{"formula": "orthorhombic SrHgPBr", "sg": "Pmm2", "case": "+1% [001] uniaxial strain", "xc": "PBE", "lowest optical phonon at the zone centre (negative if imaginary) [cm⁻¹]": 34.08}
{"formula": "cubic Cu2PdSn", "sg": "Fm-3m", "xc": "LDA", "density of states within about 0.2 eV of the Fermi level [states/eV per atom]": 0.315, "mean Fermi velocity [10⁵ m/s]": 10.12}
{"formula": "trigonal Sc3InGa2N6", "sg": "P3m1", "xc": "PBEsol", "elastic constant C13 [GPa]": 101.8, "elastic constant C33 [GPa]": 414.2, "elastic constant C44 [GPa]": 96.73, "Poisson's ratio (Hill average)": 0.274, "longitudinal speed of sound in a polycrystal [km/s]": 7.703, "transverse speed of sound in a polycrystal [km/s]": 4.301}
{"formula": "trigonal PbSi3C4", "sg": "P3m1", "case": "-0.75% [11-20] uniaxial strain", "xc": "r2SCAN0", "computed band gap [eV]": 1.79}
{"formula": "rhombohedral Ti3Nb2N5", "sg": "R-3m", "case": "-1.2% equibiaxial strain in (10-10)", "xc": "PBE", "density of states within about 0.2 eV of the Fermi level [states/eV per atom]": 0.403, "energy relative to the unstrained cell [meV/atom]": 5.151, "mean in-plane stress, positive in tension [GPa]": -6.759}
{"formula": "K2TlIn", "sg": "F-43m", "case": "-2.4% uniaxial strain along [110], other dimensions held", "xc": "PET-MAD-S 1.6 (machine-learned potential)", "energy relative to the unstrained cell [meV/atom]": 1.830, "uniaxial stress, positive in tension [GPa]": -0.795}
{"formula": "trigonal silicon carbide", "sg": "P3m1", "case": "-2.4% equibiaxial strain in (10-10)", "xc": "GFN1-xTB (tight binding)", "volume [Å³/atom]": 10.9, "expt.": "unstrained SiC (R3m): volume = 10.33 Å³/atom (diffraction)"}
{"formula": "orthorhombic Na2Pd3Se4", "sg": "Fddd", "xc": "r2SCAN", "hole mass (harmonic mean over directions) [m_e]": 0.946}